First-principles data

[EAM (force field)] NiPd (Fd-3m): cell volume per atom = 13 A^3/atom
[rev-vdW-DF2] AlAuAsCl (P3m1) (remark: doubtful): average band velocity magnitude at E_F = 4.194 10⁵ m/s
[GGA-PBEsol] disodium metasilicate (Cmc2_1): cell volume per atom = 13 A^3/atom [expt.: volume = 12.58 Å³/atom (diffraction)]
[LAK] NbCr3Ta2C6 (Pmmm), uniaxial strain ε = +1.5% along [010]: density of states N(E) averaged over approximately E_F ± 0.4 eV = 0.228 states/eV per atom, spin polarization ratio near the Fermi energy = 28.65 %, largest on-site spin moment = 2.607 μB